PBE0 predicts that fluorite cadmium(II) fluoride (No. 225) has a shear modulus of a randomly oriented polycrystal of 31.5 GPa, a polycrystalline Young's modulus E of 85.8 GPa, an orientation-averaged Poisson's ratio of 0.364, an elastic modulus C11 of 183 GPa, an elastic modulus C12 of 65.9 GPa and an elastic modulus C13 of 65.9 GPa. As measured, it has a shear modulus of 32.62 GPa (fluorite, 295 K, Hill average of single-crystal constants, ultrasonic pulse), a Poisson's ratio of 0.358 (fluorite, 295 K, Hill average of single-crystal constants, ultrasonic pulse), a C11 of 184 GPa (fluorite, single crystal, 295 K) and a C12 of 66.74 GPa (fluorite, single crystal, 300 K, ultrasonic). DFT-PBEsol predicts that dimorphite (tetraarsenic trisulfide) (No. 62) has a shear modulus of a randomly oriented polycrystal of 4.61 GPa, a polycrystalline Young's modulus E of 11.5 GPa, an orientation-averaged Poisson's ratio of 0.248, an elastic modulus C11 of 14.7 GPa, an elastic modulus C12 of 5.2 GPa and an elastic modulus C13 of 5.1 GPa. revPBE predicts that fluorite-type AuGa2 has a shear modulus of a randomly oriented polycrystal of 16.8 GPa, a polycrystalline Young's modulus E of 46.1 GPa, an orientation-averaged Poisson's ratio of 0.376, an elastic modulus C11 of 76.5 GPa, an elastic modulus C12 of 54.8 GPa and an elastic modulus C13 of 54.8 GPa. DFT (LDA) predicts that 1T-vanadium(IV) selenide (No. 164) has a shear modulus of a randomly oriented polycrystal of 36.4 GPa, a polycrystalline Young's modulus E of 88.9 GPa, an orientation-averaged Poisson's ratio of 0.221, an elastic modulus C11 of 174 GPa, an elastic modulus C12 of 37.3 GPa and an elastic modulus C13 of 27.5 GPa. RPBE gives lithium metagermanate (No. 36) a shear modulus of a randomly oriented polycrystal of 40.7 GPa, a polycrystalline Young's modulus E of 99.8 GPa, an orientation-averaged Poisson's ratio of 0.227, an elastic modulus C11 of 119 GPa, an elastic modulus C12 of 33.8 GPa and an elastic modulus C13 of 35.0 GPa. DFT-PBEsol predicts that rock-salt silver(I) bromide (No. 225) has a shear modulus of a randomly oriented polycrystal of 10.5 GPa, a polycrystalline Young's modulus E of 29.5 GPa, an orientation-averaged Poisson's ratio of 0.406, an elastic modulus C11 of 77.8 GPa, an elastic modulus C12 of 39.6 GPa and an elastic modulus C13 of 39.6 GPa. As measured, AgBr (Fm-3m) has a shear modulus of 8.8 GPa, a Young's modulus of 25.3 GPa, a Poisson's ratio of 0.401 (treated as isotropic solid), a C11 of 56.3 GPa (rock-salt, single crystal, 300 K) and a C12 of 32.7 GPa (NaCl type, single crystal, 300 K, adiabatic). revTPSS gives monoclinic copper germanium sulphide (No. 9) a shear modulus of a randomly oriented polycrystal of 30.8 GPa, a polycrystalline Young's modulus E of 81.4 GPa, an orientation-averaged Poisson's ratio of 0.324, an elastic modulus C11 of 129 GPa, an elastic modulus C12 of 55.1 GPa and an elastic modulus C13 of 47.9 GPa. r2SCAN+U predicts that spinel tricobalt tetraoxide has a shear modulus of a randomly oriented polycrystal of 88.8 GPa, a polycrystalline Young's modulus E of 235 GPa, an orientation-averaged Poisson's ratio of 0.322, an elastic modulus C11 of 302 GPa, an elastic modulus C12 of 179 GPa and an elastic modulus C13 of 179 GPa. When it is measured, the shear modulus is 83.7 GPa (polycrystal, 295 K, resonant ultrasound spectroscopy), the Young's modulus is 219 GPa (polycrystal, 295 K, resonant ultrasound spectroscopy) and the Poisson's ratio is 0.308 (polycrystal, 295 K, resonant ultrasound spectroscopy). BEEF-vdW gives hexagonal tungsten monocarbide (No. 187) a shear modulus of a randomly oriented polycrystal of 282 GPa, a polycrystalline Young's modulus E of 679 GPa, an orientation-averaged Poisson's ratio of 0.204, an elastic modulus C11 of 699 GPa, an elastic modulus C12 of 228 GPa and an elastic modulus C13 of 165 GPa. As measured, WC (P-6m2) has a shear modulus of 270 GPa (298 K), a Young's modulus of 710 GPa, a Poisson's ratio of 0.22 (298 K), a C11 of 720 GPa (single crystal, ultrasonic pulse-echo), a C12 of 254 GPa (single crystal, ultrasonic pulse-echo) and a C13 of 267 GPa (single crystal). BLYP predicts that orthorhombic nickel monosilicide (No. 62) has a shear modulus of a randomly oriented polycrystal of 69.6 GPa, a polycrystalline Young's modulus E of 178 GPa, an orientation-averaged Poisson's ratio of 0.279, an elastic modulus C11 of 224 GPa, an elastic modulus C12 of 124 GPa and an elastic modulus C13 of 83.1 GPa. Experimentally, NiSi (Pnma) has a Young's modulus of 132 GPa (average for polycrystalline thin film). revPBE+D3 gives rock-salt potassium iodide a shear modulus of a randomly oriented polycrystal of 6.14 GPa, a polycrystalline Young's modulus E of 15.8 GPa, an orientation-averaged Poisson's ratio of 0.282, an elastic modulus C11 of 32.7 GPa, an elastic modulus C12 of 1.8 GPa and an elastic modulus C13 of 1.8 GPa. Experiment gives KI (Fm-3m) a shear modulus of 6.21 GPa, a Young's modulus of 14 GPa, a Poisson's ratio of 0.265 (298.15 K), a C11 of 27.5 GPa (NaCl type, single crystal, 298 K) and a C12 of 4.3 GPa (rocksalt). r2SCAN0 predicts that Ta2AlC MAX phase has a shear modulus of a randomly oriented polycrystal of 128 GPa, a polycrystalline Young's modulus E of 321 GPa, an orientation-averaged Poisson's ratio of 0.255, an elastic modulus C11 of 365 GPa, an elastic modulus C12 of 157 GPa and an elastic modulus C13 of 138 GPa. Measurements on it find a shear modulus of 121 GPa (polycrystal, experiment), a Young's modulus of 292 GPa (polycrystal, experiment) and a Poisson's ratio of 0.2 (211 MAX phase). HSE06+D3 gives chalcopyrite AGS (No. 122) a shear modulus of a randomly oriented polycrystal of 20.2 GPa, a polycrystalline Young's modulus E of 55.6 GPa, an orientation-averaged Poisson's ratio of 0.374, an elastic modulus C11 of 95.9 GPa, an elastic modulus C12 of 65.3 GPa and an elastic modulus C13 of 64.4 GPa. Experimentally, AgGaS2 (I-42d) has a shear modulus of 19 GPa, a Young's modulus of 52 GPa, a Poisson's ratio of 0.37, a C11 of 86.5 GPa (chalcopyrite), a C12 of 58.4 GPa (chalcopyrite, Brillouin scattering) and a C13 of 59.2 GPa (tetragonal, single crystal, 298 K). SCAN gives uvarovite garnet Ca3Cr2Si3O12 a shear modulus of a randomly oriented polycrystal of 97.1 GPa, a polycrystalline Young's modulus E of 243 GPa, an orientation-averaged Poisson's ratio of 0.253, an elastic modulus C11 of 316 GPa, an elastic modulus C12 of 88.4 GPa and an elastic modulus C13 of 88.4 GPa. Experimentally, Ca3Cr2Si3O12 (Ia-3d) has a shear modulus of 92 GPa (uvarovite garnet), a C11 of 304 GPa (uvarovite, garnet, single crystal, 298 K) and a C12 of 91 GPa (uvarovite, garnet, single crystal, 298 K). B3LYP predicts that inverse spinel magnesium ferrite (No. 74) has a shear modulus of a randomly oriented polycrystal of 85.4 GPa, a polycrystalline Young's modulus E of 221 GPa and an orientation-averaged Poisson's ratio of 0.291. Experimentally, MgFe2O4 (alloy, Fd-3m) has a shear modulus of 80.1 GPa (ultrasonics at 300 MPa). revPBE+D3 gives L12 LiAl3 a shear modulus of a randomly oriented polycrystal of 54.9 GPa, a polycrystalline Young's modulus E of 133 GPa, an orientation-averaged Poisson's ratio of 0.208, an elastic modulus C11 of 155 GPa, an elastic modulus C12 of 35.7 GPa and an elastic modulus C13 of 35.7 GPa. rVV10 predicts that C16 Zr2Ni (No. 140) has a shear modulus of a randomly oriented polycrystal of 20.9 GPa, a polycrystalline Young's modulus E of 59.4 GPa, an orientation-averaged Poisson's ratio of 0.418, an elastic modulus C11 of 161 GPa, an elastic modulus C12 of 126 GPa and an elastic modulus C13 of 89.9 GPa. In the lab, it shows a C11 of 159 GPa (CuAl2 (C16) type), a C12 of 134 GPa (CuAl2 (C16) type) and a C13 of 85.7 GPa (single crystal, 293 K). In the lab, Zr2Ni (I4/mcm) shows a Young's modulus of 76.82 GPa (polycrystal, film, nanoindentation). r2SCAN+U predicts that triclinic CuWO4 (P-1) has a shear modulus of a randomly oriented polycrystal of 58.3 GPa, a polycrystalline Young's modulus E of 151 GPa, an orientation-averaged Poisson's ratio of 0.298, an elastic modulus C11 of 199 GPa, an elastic modulus C12 of 112 GPa and an elastic modulus C13 of 110 GPa. optB88-vdW gives calcium boride (No. 221) a shear modulus of a randomly oriented polycrystal of 85.1 GPa, a polycrystalline Young's modulus E of 215 GPa, an orientation-averaged Poisson's ratio of 0.264, an elastic modulus C11 of 437 GPa, an elastic modulus C12 of 9.9 GPa and an elastic modulus C13 of 9.9 GPa. Experimentally, it has a Young's modulus of 452 GPa (CaB6 type). DFT-PBEsol gives potassium niobium oxide (No. 221) a shear modulus of a randomly oriented polycrystal of 120 GPa, a polycrystalline Young's modulus E of 297 GPa, an orientation-averaged Poisson's ratio of 0.240, an elastic modulus C11 of 418 GPa, an elastic modulus C12 of 76.6 GPa and an elastic modulus C13 of 76.6 GPa. Experiment gives it a C11 of 255 GPa (cubic perovskite) and a C12 of 80 GPa (cubic perovskite). r2SCAN+D4 gives CsCl-type TmCd (Pm-3m) a shear modulus of a randomly oriented polycrystal of 33.4 GPa, a polycrystalline Young's modulus E of 86.2 GPa, an orientation-averaged Poisson's ratio of 0.289, an elastic modulus C11 of 90.5 GPa, an elastic modulus C12 of 56.9 GPa and an elastic modulus C13 of 56.9 GPa. DFT-PBE predicts that CsCl-type caesium bromide has a shear modulus of a randomly oriented polycrystal of 6.57 GPa, a polycrystalline Young's modulus E of 16.7 GPa, an orientation-averaged Poisson's ratio of 0.273, an elastic modulus C11 of 26.8 GPa, an elastic modulus C12 of 5.0 GPa and an elastic modulus C13 of 5.0 GPa. In the lab, CsBr (Pm-3m) shows a shear modulus of 8.81 GPa (CsCl structure, 300 K, Hill average of single-crystal constants, ultrasonic pulse), a Young's modulus of 23 GPa (cubic, 293 K, polycrystal average from single-crystal data), a Poisson's ratio of 0.26 (cubic, 293 K, polycrystal average from single-crystal data), a C11 of 30.7 GPa and a C12 of 8.07 GPa (CsCl type, single crystal, 298 K). r2SCAN+D3 gives HT-lithium cobaltate a shear modulus of a randomly oriented polycrystal of 108 GPa, a polycrystalline Young's modulus E of 266 GPa, an orientation-averaged Poisson's ratio of 0.238, an elastic modulus C11 of 410 GPa, an elastic modulus C12 of 111 GPa and an elastic modulus C13 of 72.5 GPa. When LiCoO2 (R-3m) is measured, the shear modulus is 80 GPa (pulse-echo ultrasound), the Young's modulus is 191 GPa (nanoindentation) and the Poisson's ratio is 0.24 (pulse-echo ultrasound). DFT-r2SCAN predicts that inyoite (CaB3O3(OH)5·4H2O) has a shear modulus of a randomly oriented polycrystal of 15.0 GPa, a polycrystalline Young's modulus E of 38.7 GPa, an orientation-averaged Poisson's ratio of 0.295, an elastic modulus C11 of 59.7 GPa, an elastic modulus C12 of 18.8 GPa and an elastic modulus C13 of 18.0 GPa. vdW-DF3-opt2 predicts that CuMnO2 (No. 12) has a shear modulus of a randomly oriented polycrystal of 41.3 GPa, a polycrystalline Young's modulus E of 111 GPa, an orientation-averaged Poisson's ratio of 0.350, an elastic modulus C11 of 119 GPa, an elastic modulus C12 of 63.5 GPa and an elastic modulus C13 of 89.2 GPa. vdW-DF3-opt2 predicts that LaPO4 (P21/c) has a shear modulus of a randomly oriented polycrystal of 53.3 GPa, a polycrystalline Young's modulus E of 139 GPa, an orientation-averaged Poisson's ratio of 0.299, an elastic modulus C11 of 249 GPa, an elastic modulus C12 of 71.0 GPa and an elastic modulus C13 of 67.8 GPa. In the lab, LaPO4 (P21/c) shows a shear modulus of 53 GPa (monazite), a Young's modulus of 133 GPa (polycrystal) and a Poisson's ratio of 0.28 (monazite). DFT-r2SCAN gives Re2C (No. 194) a shear modulus of a randomly oriented polycrystal of 282 GPa, a polycrystalline Young's modulus E of 693 GPa, an orientation-averaged Poisson's ratio of 0.228, an elastic modulus C11 of 768 GPa, an elastic modulus C12 of 235 GPa and an elastic modulus C13 of 212 GPa. DFT-PBE gives EuB6 (Pm-3m) a shear modulus of a randomly oriented polycrystal of 106 GPa, a polycrystalline Young's modulus E of 258 GPa, an orientation-averaged Poisson's ratio of 0.219, an elastic modulus C11 of 436 GPa, an elastic modulus C12 of 11.4 GPa and an elastic modulus C13 of 11.4 GPa. Experiment gives it a C11 of 415 GPa (single crystal, 200 K, ultrasonic) and a C12 of 42 GPa (single crystal, 200 K, ultrasonic). LAK predicts that PtAs2 (Pa-3) has a shear modulus of a randomly oriented polycrystal of 93.2 GPa, a polycrystalline Young's modulus E of 225 GPa, an orientation-averaged Poisson's ratio of 0.207, an elastic modulus C11 of 300 GPa, an elastic modulus C12 of 41.7 GPa and an elastic modulus C13 of 41.7 GPa. PBE0 predicts that CrOCl (Pmmn) has a shear modulus of a randomly oriented polycrystal of 19.0 GPa, a polycrystalline Young's modulus E of 46.1 GPa, an orientation-averaged Poisson's ratio of 0.214, an elastic modulus C11 of 171 GPa, an elastic modulus C12 of 28.0 GPa and an elastic modulus C13 of 1.0 GPa. HSEsol predicts that chalcopyrite copper aluminum sulfide has a shear modulus of a randomly oriented polycrystal of 37.2 GPa, a polycrystalline Young's modulus E of 98.0 GPa, an orientation-averaged Poisson's ratio of 0.317, an elastic modulus C11 of 119 GPa, an elastic modulus C12 of 71.4 GPa and an elastic modulus C13 of 75.2 GPa. r2SCAN0 gives CaFeSi2O6 (No. 15) a shear modulus of a randomly oriented polycrystal of 54.2 GPa, a polycrystalline Young's modulus E of 142 GPa, an orientation-averaged Poisson's ratio of 0.307, an elastic modulus C11 of 222 GPa, an elastic modulus C12 of 91.3 GPa and an elastic modulus C13 of 69.1 GPa. Measurements on it find a shear modulus of 61 GPa (hedenbergite, single crystal, 298 K, isotropic aggregate value).